[r²SCAN] tetragonal Au2 Er2 Sn1 (P42/mnm, No. 136): volume = 22.5 Å³ per atom [lab value: volume 22.39 Å³/atom (diffraction)]